Calculated properties

Calculations on a neutral zirconium monovacancy (site 2 of 2) in Zr4InC2Se (P-6m2) (32-atom cell, from the pure elements) with r2SCAN+SOC yield a formation energy E_f of 5.36 eV. With HSE06, we obtain for the (100) surface of BaCaAsF (P4/nmm) (9.4 Å film) a valence band maximum below the vacuum level of 3.27 eV. Calculations on mercury-site indium in Ag2HgSiS4 (I-42m) (1 in 4) with r2SCAN yield an a-axis length of 5.639 Å, a cell parameter along the c axis of 11.38 Å, an average distance from the dopant site to its 4 nearest neighbors of 2.626 Å and a volume change per atom of 0.905 %. Calculations on the LaSc2Al2(100) surface (P4/mbm) (12.8 Å film) with PBEsol yield a density of states within about 0.2 eV of the Fermi energy of 1.221 states/eV per atom. Calculations on vanadium-site silver in Zn3V2O8 (Cmce) (1 in 4) with revPBE0 (remark: doubtful: it relaxed to a cell whose proportions differ from the given one's by over 8%) yield a computed largest spacing between adjacent energy levels near the Fermi level of 1.935 eV, a computed HOMO-LUMO energy gap ΔEHL of 1.935 eV, a cell spin magnetic moment of 4 Bohr magnetons and a highest spin moment of any atom of 1.047 Bohr magnetons. In experiments on undoped Zn3V2O8 (Cmce), the band gap is 2.96 eV (powder, UV-vis absorption edge with integrating sphere). Calculations on Ni3Fe5 (Cmmm) with PBEsol yield a ν_VRH of 0.307, a polycrystalline P-wave velocity of 5.560 km s⁻¹, a speed of sound (shear waves, polycrystal) of 2.932 km s⁻¹ and a Debye temperature ΘD from the average sound velocity of 440.8 K. With r2SCAN, we obtain for Ti2Ta2Co (I4/mmm) a density of states within about 0.4 eV of the Fermi energy of 1.016 states/eV per atom, a degree of spin polarisation around EF of 5.90 % and a highest spin moment of any atom of 1.211 Bohr magnetons. Calculations on niobium-site zirconium in Sr2AlNbO6 (Fm-3m) (1 in 4) with MS1 (remark: doubtful) yield a cell spin magnetic moment of 0.331 Bohr magnetons and a highest spin moment of any atom of 0.028 Bohr magnetons. With HSE06, we obtain for F substituting for O (site 2 of 3) in Ru2O5 (C2/c) (1 in 20) (remark: doubtful: it includes the strain energy of another functional's geometry) a substitutional energy of -1.84 eV. Calculations on W3P2N (R32) with RPA@r2SCAN (remark: doubtful: it includes the strain energy of another functional's geometry) yield an enthalpy of formation of -0.06 eV atom⁻¹. Calculations on gallium-site tin in Mg2Cu3Ga (P6_3/mmc) (16.7% Sn) with LDA yield a density of states within about 0.4 eV of the Fermi energy of 0.256 states/eV per atom. With HISS, we obtain for RuIrNi2Al4 (R-3m) a density of states within about 0.2 eV of the Fermi energy of 0.400 states/eV per atom. Calculations on a free-standing 2D crystal of beta-CuI (P-3m1) (1 layer) with SCAN yield a computed min. direct gap of 2.449 eV. As measured, bulk CuI (F-43m) has a band gap of 2.95 eV. With revTPSS, we obtain for Ta2PtAl3 (P6_3/mmc) a volume of 15.3 A^3/atom. With PBEsol, we obtain for a (110) film of RaTe (about 13 Å thick, with Cd for the outermost Ra) a density of states within about 0.2 eV of the Fermi energy of 0.649 states/eV per atom. With r2SCAN, we obtain for the HfTiMnRh(110) surface (P4mm) (4.4 Å film) (remark: doubtful) an E_surf of 1.93 J/m2.